DFT results

According to HSE, ordered Mg0.75Hg0.25Te in P-43m, #215 (at 6 GPa) (remark: without LO-TO splitting) has a highest Γ-point phonon frequency of 310 cm^-1.
According to Stillinger-Weber (force field), CdHgSSe3Zn2 in Cm, #8 (biaxially strained by +1.5% in the (001) plane) has an average volume per atom of 24.9 Å³ per atom.
At the MACE-MPA-0 (machine-learned potential) level, TiSi2-type Al2Ru (remark: without LO-TO splitting) shows a highest Γ-point phonon frequency of 377 cm^-1.
At the SevenNet-l3i5 (machine-learned potential) level, CuMgTiZn in F-43m, #216 shows a Voigt–Reuss–Hill shear modulus of 38.53 GPa, an E_Hill of 101.1 GPa, a C11 of 122.4 GPa, a C12 of 72.94 GPa, a C44 of 51.86 GPa and a Poisson's ratio from the Hill-averaged bulk and shear moduli of 0.312.
At the HSE level, L10 FePt in P4/mmm (at 12 GPa) shows a D(E) averaged from about 0.2 eV below to about 0.2 eV above E_F of 0.395 states/eV per atom, a spin polarisation of the electronic states near the Fermi level of -47.20 % and a highest spin magnetic moment among all atomic sites of 3.445 μ_B. As measured, FePt (P4/mmm) has an ordered moment of 2.8 μB (for Fe, by neutron diffraction, on a bulk sample).
According to HSE, Ag3SrZn2 in P6/mmm, #191 has a computed electronic band gap of 0.00 eV.
At the GGA-PBEsol level, AuCsMgTe2 in Cmme, #67 (biaxially strained by -1.5% in the (010) plane) shows a strain energy of 1.304 meV per atom and an avg. in-plane stress (+ = tension) of -0.413 GPa.
At the HSE level, MgAgAs-type LuNiSb (at 12 GPa) shows a computed electronic band gap of 0.40 eV.
According to sX-LDA, half-Heusler CoSbTi (-3% uniaxial deformation along [110]) has a computed E_g (direct) of 1.774 eV.
At the DFT-LDA level, BeOsSi in I4mm, #107 shows a ΔH_f of -0.50 eV atom⁻¹.
According to rev-vdW-DF2, As2CaCs2Sr in P-4m2, #115 has an average volume per atom of 39.7 Å³ per atom.
According to HSE, IrNaTe2 in P6_3/mmc, #194 (biaxially strained by -0.75% in the (0001) plane) has a unit-cell edge length a of 3.994 Å, a unit-cell edge length c of 14.91 Å, a density of 7.584 g/cm3, a mean nearest-neighbor separation of 2.829 Å, a min. Na–1NN distance of 3.324 Å and a distance from Na to its farthest first-shell neighbor of 3.324 Å.
At the HSE level, Al2CuSc3 in P4/mmm, #123 shows a lowest optical phonon frequency at Γ (imaginary shown as negative) of 99.20 cm^-1.
At the GGA-PBEsol level, Ba2La2O5 in C2/m, #12 shows a bulk modulus B_0 of 94 GPa.
At the MACE-MPA-0 (machine-learned potential) level, Al2Nb2Ti in P4/mbm, #127 shows a lowest optical phonon frequency at Γ (imaginary shown as negative) of 78.50 cm^-1.
According to r²SCAN, FTeY in R-3m, #166 has a ΔH_f of -2.85 eV atom⁻¹.
At the GGA-PBEsol level, CsFr2I6K3 in C2/m, #12 shows a directionally averaged hole effective mass (harmonic mean) of 1.087 m_0, a Voigt–Reuss–Hill shear modulus of 5.01 GPa, an E_Hill of 13.03 GPa, a Poisson's ratio from the Hill-averaged bulk and shear moduli of 0.299 and a longitudinal wave velocity of the polycrystalline aggregate of 2.082 km s⁻¹.
According to GGA-PBEsol, AlMn3V2 in Cmmm, #65 (remark: doubtful) has a lowest optical phonon frequency at Γ (imaginary shown as negative) of 177.9 cm^-1.
According to rVV10, C2H2O4 in P21/c (at 2 GPa) has an average volume per atom of 8.6 Å³ per atom. In the lab, C2H2O4 (P21/c) at ambient pressure shows a volume of 9.77 Å³/atom (264 K, diffraction).
According to SevenNet-0 (machine-learned potential), Au2Pt3Rh3Zn4 in I4/mmm, #139 has a lowest optical phonon frequency at Γ (imaginary shown as negative) of 60.70 cm^-1.
At the PET-MAD-S 1.6 (machine-learned potential) level, Ba2H2S in I4/mmm, #139 shows a ΔH_f of -1.31 eV atom⁻¹.
According to PET-MAD-S 1.6 (machine-learned potential), Ni2CuSn in I4/mmm (-1% biaxial strain in the (001) plane) has a strain energy of 0.972 meV per atom and an avg. in-plane stress (+ = tension) of -1.311 GPa.
At the HISS level, Zr5TaSi4 in P4/m shows a D(E) averaged from about 0.2 eV below to about 0.2 eV above E_F of 0.463 states/eV per atom.
At the PET-OMAD-S (machine-learned potential) level, Ba2CuFO2 in R-3m, #166 (remark: without LO-TO splitting) shows a highest Γ-point phonon frequency of 642 cm^-1.